Computed values

With rev-vdW-DF2, we obtain for monoclinic PtVMoS6 (platinum vanadium molybdenum sulfide) (Cm, monoclinic) a near-Fermi-level density of states (DOS, window half-width ≈ 0.2 eV) of 0.342 states/eV per atom. Calculations on rhombohedral WTe2F (R-3m, rhombohedral) with GGA-PBEsol yield a near-Fermi-level density of states (DOS, window half-width ≈ 0.2 eV) of 0.531 states/eV per atom and an average Fermi velocity of 4.208 10⁵ m/s. Calculations on MgVO3 (R-3) (spins alternating (10-10) planes) with r²SCAN yield a ρ_calc of 4.104 g/cm^3 and a mean nearest-neighbour (NN) spacing of 1.876 Å. Calculations on rhombohedral Lu-Co-Ni-Zn compound Lu4Co2NiZn (R-3m, rhombohedral) with mBEEF yield a near-Fermi-level density of states (DOS, window half-width ≈ 0.2 eV) of 0.701 states/eV per atom. With HSE, we obtain for WTi2Al3 (Amm2) a near-Fermi-level density of states (DOS, window half-width ≈ 0.2 eV) of 0.429 states/eV per atom. Measurements on unstrained Nb5Si3 (I4/mcm) find a volume of 15.91 Å³/atom (diffraction). Calculations on Nb5Si3 (I4/mcm) (+3% uniaxial strain along [100]) with r²SCAN yield an atomic volume of 16.4 A^3/atom. With mBEEF, we obtain for Sn3Si3C4Ge2 (P3m1) (at 1 GPa) a calculated band gap Eg of 0.00 eV. Calculations on trigonal Mn-Fe-Co-Ni compound Mn2FeCoNi2 (P3m1, trigonal) (with the lattice vectors of Mn2FePtNi2) with r²SCAN yield a magnetic moment of 2.35 Bohr magnetons per atom. Calculations on tetragonal Al2GeS (I-42d, tetragonal) with HSE yield a calculated Eg (direct) of 2.151 eV, a hole conductivity effective mass (directional harmonic mean) of 0.535 mₑ and a median optical excitation energy of 4.759 eV. Measurements on Ca3SiO (Pnma) at ambient pressure find a band gap of 0.87 eV (powder, diffuse reflectance). With HSE, we obtain for orthorhombic inverse perovskite Ca3SiO (Pnma, orthorhombic) (at 1.5 GPa) a calculated Eg (direct) of 0.599 eV. In the lab, unstrained Mg2SiO4 (Pnma) shows a volume of 10.33 Å³/atom (298 K, diffraction). Calculations on trigonal magnesium orthosilicate (P-3m1, trigonal) ((0001) in-plane biaxial strain of -2.4%) with rMS-RPBEl yield an atomic volume of 10.4 A^3/atom. Calculations on tetragonal AgCd2InSe4 (silver cadmium indium selenide) (I-42m, tetragonal) with AM05 (remark: doubtful: the gap is so narrow that the bands may be inverted) yield a me* of 0.04 mₑ.